Computed values

In6GaAlN8 (P3m1), -3% uniaxial strain along [0001] | DFT (PBEsol) | a-axis length 6.924 Å | length of lattice vector c 5.401 Å | crystallographic density D$_x$ 6.646 g/cm^3 | mean NN distance 1.995 Å | shortest center-to-vertex distance in the In coordination polyhedron 2.115 Å | distance from indium to the furthest atom in its first coordination sphere 2.166 Å
NbSiC2 (P3m1), -0.75% uniaxial strain along [1-100] | DFT (PBEsol) | DOS within ~0.2 eV of E$_F$ 0.250 states/eV per atom | strain energy 0.662 meV atom⁻¹ | uniaxial tensile stress (negative in compression) -2.205 GPa
wurtzite InP (P63mc), +2% uniaxial strain along [0001] | r2SCAN meta-GGA | atomic volume 26 A^3/atom [observed: unstrained InP (F-43m): volume 25.27 Å³/atom (diffraction)]
CuInO2 (P4mm) | r2SCAN meta-GGA | ΔE$_f$ -0.8 eV per atom
MoP (P6$_3$/mmc), started as NiAs type | PET-OMat-S (machine-learned potential) | ΔE$_f$ -0.6 eV per atom
Bi$_4$AsTe$_4$I (C2/m), +2% biaxial strain in the (100) plane | PET-OMat-S+D3(BJ) (machine-learned potential) | strain energy 3.657 meV atom⁻¹ | mean in-plane normal stress in the tension-positive convention 0.897 GPa
TiMoNi$_3$Al$_3$ (R3m) | PW91 (remark: doubtful: it includes the strain energy of another functional's geometry) | ΔE$_f$ -0.4 eV per atom
BiRuAl$_2$O$_6$ (R3) | DFT (PBEsol) | atomic volume 10 A^3/atom
PtAgCuTa (Pmmm) | DFT (PBE) (remark: doubtful) | DOS within ~0.2 eV of E$_F$ 0.702 states/eV per atom | Fermi-surface average of v$_F$ 3.702 10⁵ m/s
KTlSnF6 (P3m1) | DFT (PBEsol) | calculated band gap E$_g$ 4.3 eV
SnAsGe$_2$ (Pmm2) | DFT (PBEsol) | DOS within ~0.2 eV of E$_F$ 0.392 states/eV per atom | Fermi-surface average of v$_F$ 9.606 10⁵ m/s
LiCu$_3$Al$_4$O$_8$ (C2), -1.5% biaxial strain in the (010) plane | r2SCAN meta-GGA | average electron effective mass 0.62 m_0
RuNbN$_2$ (P2/m) | DFT (PBE) | DOS within ~0.4 eV of E$_F$ 0.412 states/eV per atom
Mg$_6$As$_2$BiSb (C2) | SevenNet-l3i5 (machine-learned potential) | atomic volume 27 A^3/atom
In$_6$SbAs$_2$P$_3$ (P31m), -1% biaxial strain in the (0001) plane | DFT (PBE) | atomic volume 29 A^3/atom
bcc Co | DFT-LDA | DOS within ~0.2 eV of E$_F$ 1.540 states/eV per atom | Fermi-surface average of v$_F$ 2.977 10⁵ m/s | spin polarization near the Fermi level -81.00 % | maximum local spin moment 1.699 Bohr magnetons [observed: Co (Im-3m): ordered moment 1.7 μB (film, for Co)]
Sn$_2$S$_3$Se (P3m1), at 1 GPa | GW (G0W0@PBE) | calculated band gap E$_g$ 1.2 eV
VNb$_3$N$_4$ (R$\bar{3}$m), at 4 GPa | DFT (PBE) | atomic volume 10 A^3/atom
InGe$_2$TaTe$_8$ (Cm), +0.75% uniaxial strain along [010] | PBE+D3(BJ) | DOS within ~0.4 eV of E$_F$ 0.324 states/eV per atom | strain energy 0.206 meV atom⁻¹ | uniaxial tensile stress (negative in compression) 0.436 GPa
ReB$_4$ (Immm), +2.25% biaxial strain in the (010) plane | DFT (PBE) | a-axis length 3.062 Å | b-axis lattice constant 4.885 Å | length of lattice vector c 5.810 Å | crystallographic density D$_x$ 8.770 g/cm^3 | mean NN distance 1.884 Å | shortest center-to-vertex distance in the Re coordination polyhedron 2.218 Å
rhombohedral InGaAl2O6 (R3, rhombohedral) | SevenNet-0+D3(BJ) (machine-learned potential) | atomic volume 10 A^3/atom
Cd$_2$HgSTe$_2$ (Imm2), -0.8% uniaxial strain along [001] | DFT-LDA (remark: doubtful: the gap is so narrow that the bands may be crossed or inverted) | calculated band gap E$_g$ 0.0 eV
PtPd$_2$NiSi$_4$ (Pm) | DFT-LDA (remark: doubtful: the k-mesh, or the interpolation on it, may be too coarse) | DOS within ~0.2 eV of E$_F$ 0.282 states/eV per atom
Ti$_3$C$_2$Si (P6$_3$/mmc) | DFT-LDA | DOS within ~0.4 eV of E$_F$ 0.316 states/eV per atom